Measurements on unstrained ZrB2 (AlB2 type, P6/mmm) find a resistivity of 9.2 μΩ cm (293 K). AlB2-type zirconium diboride (uniaxial strain ∥ [11-20]: +0.8%) was studied in GGA-PBEsol, where its resistivity at 300 K equals 5 μΩ cm. Within GGA-PBEsol, tetragonal Mo2NbTa [P4/mmm] is found to have a formation energy of -0.2 eV/atom. tetragonal ZnSr2N2 [I4/mmm] ((001) biaxial strain, ε = +0.75%) was studied in vdW-DF-C09 (remark: doubtful), where its hole mass (harmonic mean over directions) equals 0.749 m_e. tetragonal Pd2LaGe2 [I4/mmm] was studied in GGA-PBEsol, where its bulk modulus equals 119 GPa. Experiment gives BN (hexagonal (h-BN), P63/mmc) a smallest direct gap of 6.45 eV (film, doped, 300 K, photocurrent excitation spectroscopy). Within r²SCAN+rVV10, cubic BN (boron nitride) [F-43m] is found to have a theoretical smallest direct gap of 9.495 eV. TiNbC [R3m] was studied in r²SCAN, where its formation energy equals -0.7 eV/atom. Within GGA-PBEsol, MgCdSe2 [P3m1] (on the lattice of MgZnSe2) is found to have an electron effective mass of 0.14 m_e. tetragonal AlIn2Sb3 [I-4m2] (in the unit cell of Ga2AlSb3) was studied in GGA-PBEsol, where its hole mass (harmonic mean over directions) equals 0.123 m_e.